Calculated properties

An isolated sheet of TaAsBr in R3m (4L) was studied in PBE+rVV10L, where its mean density of states in a window of roughly ±0.2 eV centred on E_F equals 0.979 states/eV per atom.

Within DFT (PBEsol), cadmium on the bismuth site in a sheet of BiSbTe3 (on 1 of 4 sublattice sites) is found to have a calculated HOMO-LUMO energy gap ΔE_HL of 0.000 eV.

When NiSi (Pnma) is measured, the formation enthalpy is -20.5 kcal/mol (298 K). Within DFT (PBE), MnP-type NiSi in Pnma (remark: doubtful: it includes the strain energy of another functional's geometry) is found to have an enthalpy of formation of -0.46 eV per atom.

A (11-20) slab of GaAlNAs in P3m1 (7.0-Å-thick slab) was studied in DFT (PBEsol), where its conduction band minimum below the vacuum level equals 3.99 eV.

Within DFT (r2SCAN), a (110) slab of RuGe in Pm-3m (8.6-Å-thick slab) is found to have a work function of 4.77 eV.

Within DFT (PBE), a neutral Si-on-Ge antisite (4-fold site) in SnGe4SiN8 in C2/m (28-atom cell) is found to have an average outward displacement of the defect's nearest neighbors of -0.078 angstrom and a maximum host-atom displacement Δr_max of 0.089 angstrom.

Within DFT (PBE), aluminum on the germanium site in ordered MgSn0.5Ge0.5O3 in R3 (on 1 of 4 sublattice sites) is found to have a cell length a of 5.174 angstrom, a cell parameter along the c axis of 14.02 angstrom, an average bond length at the dopant site (6 nearest neighbors) of 1.951 angstrom and a lattice volume change on a per-atom basis of -0.221 %.

The (110) surface of FeAl in Pm-3m (4.0 Å film) was studied in DFT (PBEsol), where its spin polarization around the Fermi energy equals -48.56 % and its max. atomic spin moment m_s equals 2.067 Bohr magnetons.

A (100) slab of HfTiC in Cmmm (3.5-Å-thick slab) was studied in DFT (PBE), where its mean density of states in a window of roughly ±0.2 eV centred on E_F equals 1.479 states/eV per atom.

A (100) slab of HfNiGeSi in Pmn21 (5.8-Å-thick slab) was studied in DFT (PBEsol), where its mean density of states in a window of roughly ±0.2 eV centred on E_F equals 0.593 states/eV per atom.

A (110) slab of ordered Zr0.5Ti0.5N in P4/mmm (8.8-Å-thick slab) was studied in DFT (PBEsol), where its mean density of states in a window of roughly ±0.2 eV centred on E_F equals 0.437 states/eV per atom.

Within PET-OMAD-S+D3(BJ) (machine-learned potential), ordered AlP0.8As0.2 in I-4 (remark: without LO-TO splitting) is found to have a maximum zone-center phonon frequency (no LO-TO splitting) of 442 cm⁻¹.

A (0001) slab of Mg3Au in P63/mmc (17.0-Å-thick slab) was studied in DFT (PBEsol), where its mean density of states in a window of roughly ±0.2 eV centred on E_F equals 0.337 states/eV per atom.

An isolated sheet of ordered W0.5Mo0.5Se2 in Pmma (layer count 1) was studied in optB88-vdW (remark: doubtful: it includes the strain energy of another functional's geometry), where its enthalpy of formation equals -0.47 eV per atom.

Experiment gives bulk ZrO2 (monoclinic, P21/c) a smallest direct gap of 5.3 eV (electron energy loss spectroscopy). A (010) slab of baddeleyite (ZrO2) (7.8-Å-thick slab) was studied in HSE06@PBE, where its calculated direct band gap equals 3.523 eV.

Hg3Sb2S2Cl8 in C2/m was studied in r²SCAN+D3(BJ), where its average nearest-neighbor distance around Sb (CN = 7) equals 2.831 angstrom.

Within DFT (PBE), a (10-10) slab of TiMoN2 in P-3m1 (9.8-Å-thick slab) is found to have a mean density of states in a window of roughly ±0.2 eV centred on E_F of 0.447 states/eV per atom.

Within Stillinger-Weber (force field), Zn5CdS2Se4 in R3 is found to have a C44 of 30.97 GPa, a maximum zone-centre phonon frequency ω_max of the modelled cell of 432.5 cm⁻¹, a ΔH_mix relative to Cd3SSe2 (R3) and Zn3SSe2 (R3) of 10.51 meV/atom, a Poisson's ratio (Voigt–Reuss–Hill average) of 0.306, a longitudinal wave speed c_L in a polycrystal of 4.942 km/s and a polycrystalline shear wave velocity of 2.611 km/s.

The (001) surface of rock-salt ScN in Fm-3m (11.3 Å film) was studied in PW91 (remark: doubtful: it includes the strain energy of another functional's geometry), where its surface energy equals 1.28 J/m².

Au4Ag in C2/m was studied in DFT (PBEsol), where its mean atomic volume equals 17.1 Å³/atom.

An isolated sheet of 1T-HfSe2 in P-3m1 (5L) was studied in PBE+D3(BJ), where its conduction band minimum below the vacuum level equals 5.10 eV.

Within DFT (r2SCAN), a (100) slab of lautite (CuAsS) (5.6-Å-thick slab) is found to have a mean nearest-neighbour (NN) spacing of 2.231 angstrom, a film thickness t from the outermost nuclear positions of 3.944 angstrom and a minimum nearest-neighbour distance of 2.224 angstrom.

Within DFT (PBE), Fe2CoNiB4 in Pm (remark: doubtful: it includes the strain energy of another functional's geometry) is found to have an enthalpy of formation of -0.31 eV per atom.

Chlorine on the selenium site in a sheet of WSeTe (on 1 of 12 sublattice sites) was studied in MACE-MPA-0 (machine-learned potential), where its substitutional energy equals 0.28 eV.